Calculated properties

PBE0 run on Ge4SSe2Te (R3m), neutral Te interstitial, 32-atom cell finished: calculated max. energy gap near EF = 1.205 eV, calculated occupied-unoccupied gap = 1.205 eV
GGA-PBEsol run on orthorhombic lithium carbide LiC (No. 71), substitutional Mg impurity at the Li site (Mg_Li), substitution level 1/16 finished: calculated max. energy gap near EF = 2.966 eV, calculated occupied-unoccupied gap = 0.000 eV
GGA-PBEsol run on monoclinic SnGe3Si2N8 (No. 6), substitutional O impurity at the N site (O_N) (site 7 of 8), substitution level 1/16 finished: calculated max. energy gap near EF = 1.426 eV, calculated occupied-unoccupied gap = 0.000 eV
LDA run on rhombohedral MgSeO (No. 146) finished: calculated max. energy gap near EF = 1.348 eV, calculated occupied-unoccupied gap = 1.348 eV
mBJ run on tetragonal Al3PAs2 (No. 119) finished: calculated max. energy gap near EF = 2.202 eV, calculated occupied-unoccupied gap = 2.202 eV
PBEsol0 run on orthorhombic In6P5As (No. 21), neutral In vacancy (V_In) (next to 4 P), 24 atoms/cell (remark: doubtful: a missing or small moment may come from starting with too little spin, or none) finished: calculated max. energy gap near EF = 0.856 eV, calculated occupied-unoccupied gap = 0.000 eV, M_tot per cell = 0.000 Bohr magnetons, maximum local spin moment = 0.000 Bohr magnetons
r²SCAN run on tetragonal indium gallium aluminum antimonide InGaAl2Sb4 (No. 121) finished: calculated max. energy gap near EF = 0.878 eV, calculated occupied-unoccupied gap = 0.878 eV
PBE+D3(BJ) run on trigonal copper indium gallium oxide Cu2InGaO4 (No. 164) finished: calculated max. energy gap near EF = 0.473 eV, calculated occupied-unoccupied gap = 0.473 eV
GGA-PBEsol run on CdSbSe3, sheet finished: calculated max. energy gap near EF = 0.842 eV, calculated occupied-unoccupied gap = 0.842 eV
B3LYP run on GaAlN2 (P3m1) finished: calculated max. energy gap near EF = 4.693 eV, calculated occupied-unoccupied gap = 4.693 eV
r²SCAN run on trigonal Zn2Cd4S3Se3 (No. 156), substitutional Br impurity at the S site (Br_S) (next to 1 Cd and 3 Zn), substitution level 1/9 (remark: doubtful: the moment doesn't fit the electron count, so bands are partly filled on this k-mesh) finished: calculated max. energy gap near EF = 1.206 eV, calculated occupied-unoccupied gap = 0.000 eV
GGA-PBE run on tetragonal GeSi5N8 (No. 82), substitutional Al impurity at the Si site (Al_Si) (site 2 of 2), substitution level 1/10 finished: calculated max. energy gap near EF = 3.051 eV, calculated occupied-unoccupied gap = 0.000 eV
r²SCAN run on rhombohedral zinc hafnium tin oxide Zn2HfSnO6 (No. 146) finished: calculated max. energy gap near EF = 3.380 eV, calculated occupied-unoccupied gap = 3.380 eV
r²SCAN run on epsilon-InSe finished: calculated max. energy gap near EF = 0.710 eV, calculated occupied-unoccupied gap = 0.710 eV; vs experiment: band gap 1.31 eV (4 K, near-band-edge photoluminescence peak)
PBE+D3(BJ) run on trigonal W4S7Se (No. 156) finished: calculated max. energy gap near EF = 0.737 eV, calculated occupied-unoccupied gap = 0.737 eV
HSE06@PBE run on InAlP2 (P-4m2) finished: calculated max. energy gap near EF = 2.263 eV, calculated occupied-unoccupied gap = 2.263 eV; vs experiment: Al0.5In0.5P (alloy, F-43m): smallest direct gap 2.69 eV (film, 5 K)
GGA-PBE run on trigonal Mg4Se3Te (No. 156), neutral Se vacancy (V_Se) (site 2 of 3), 32 atoms/cell finished: calculated max. energy gap near EF = 1.425 eV, calculated occupied-unoccupied gap = 1.425 eV
r²SCAN run on rhombohedral zinc tin oxide ZnSnO3 (No. 155), substitutional Mg impurity at the Zn site (Mg_Zn), substitution level 1/8 finished: calculated max. energy gap near EF = 1.969 eV, calculated occupied-unoccupied gap = 1.969 eV; vs experiment: undoped ZnSnO3 (R-3): optical gap 3.7 eV (at an unstated temperature, by optical absorption)
GGA-PBE run on cubic perovskite KMgF3 (Pm-3m) finished: calculated max. energy gap near EF = 6.964 eV, calculated occupied-unoccupied gap = 6.964 eV
GGA-PBEsol run on aluminum antimonide AlSb, substitutional Ga impurity at the Al site (Ga_Al), substitution level 1/27 finished: calculated max. energy gap near EF = 0.998 eV, calculated occupied-unoccupied gap = 0.998 eV; vs experiment: undoped AlSb (sphalerite, F-43m): band gap 1.6 eV (298 K)
SCAN run on rhombohedral Cd5S3Se2 (No. 160), neutral Cd vacancy (V_Cd) (site 2 of 5), 30 atoms/cell (remark: doubtful: the moment doesn't fit the electron count, so bands are partly filled on this k-mesh) finished: calculated max. energy gap near EF = 1.130 eV, calculated occupied-unoccupied gap = 0.000 eV
rSCAN run on rhombohedral scandium gallium aluminum oxide ScGa2AlO6 (No. 146), substitutional N impurity at the O site (N_O) (site 2 of 2), 16.7% N-doped finished: calculated max. energy gap near EF = 2.635 eV, calculated occupied-unoccupied gap = 1.136 eV
HSE06@PBE run on alpha-cristobalite SiO2 (P41212), neutral O interstitial, 24-atom cell finished: calculated max. energy gap near EF = 6.860 eV, calculated occupied-unoccupied gap = 6.860 eV; vs experiment: undoped SiO2 (phase not stated): band gap 8.8 eV (approximate value)
HSE run on Zn3S2Se (Cm), P substituting for Se (site 2 of 2), 1 in 6 finished: calculated max. energy gap near EF = 1.975 eV, calculated occupied-unoccupied gap = 0.339 eV, M_tot per cell = 1 Bohr magnetons, maximum local spin moment = 0.209 Bohr magnetons
GLLB-SC run on trigonal MoWS3Te (No. 156), neutral Te vacancy (V_Te), 24 atoms/cell finished: calculated max. energy gap near EF = 0.293 eV, calculated occupied-unoccupied gap = 0.293 eV
GGA-PBEsol run on rhombohedral yttrium indium nitride YInN2 (No. 166), neutral N vacancy (V_N), 28 atoms/cell finished: calculated max. energy gap near EF = 1.103 eV, calculated occupied-unoccupied gap = 0.000 eV
HSE run on tetragonal barium strontium titanium oxide BaSr2Ti3O9 (No. 123) finished: calculated max. energy gap near EF = 3.276 eV, calculated occupied-unoccupied gap = 3.276 eV
GGA-PBEsol run on Al2PAs (R3m), neutral As interstitial, 28-atom cell finished: calculated max. energy gap near EF = 0.615 eV, calculated occupied-unoccupied gap = 0.000 eV
HSEsol run on monoclinic SnGe2Si3N8 (No. 5) finished: calculated max. energy gap near EF = 3.801 eV, calculated occupied-unoccupied gap = 3.801 eV
LDA run on YTiAl2O6 (R3), Pb substituting for Al (site 1 of 2), 25% Pb (remark: doubtful: the moment doesn't fit the electron count, so bands are partly filled on this k-mesh) finished: calculated max. energy gap near EF = 2.251 eV, calculated occupied-unoccupied gap = 0.000 eV
HSE03 run on cubic GeSn5N8 (No. 216), substitutional Sb impurity at the Sn site (Sb_Sn) (4-fold site), 20% Sb-doped finished: calculated max. energy gap near EF = 0.488 eV, calculated occupied-unoccupied gap = 0.000 eV
GGA-PBEsol run on w-BN, neutral B vacancy (V_B), 36 atoms/cell (remark: doubtful: the moment doesn't fit the electron count, so bands are partly filled on this k-mesh) finished: calculated max. energy gap near EF = 4.531 eV, calculated occupied-unoccupied gap = 0.000 eV; vs experiment: undoped BN (hexagonal, P63/mmc): band gap 5.9 eV